Simulation summary

Ni₆FeMn (P4/mmm) was studied in r²SCAN, where its formation energy equals -0.2 eV/atom.
Within r²SCAN, coffinite (uranium(IV) silicate) is found to have a formation energy of -3.4 eV/atom. In experiments on it, the formation enthalpy is -1970 kJ/mol (powder, 298 K, oxide melt solution calorimetry).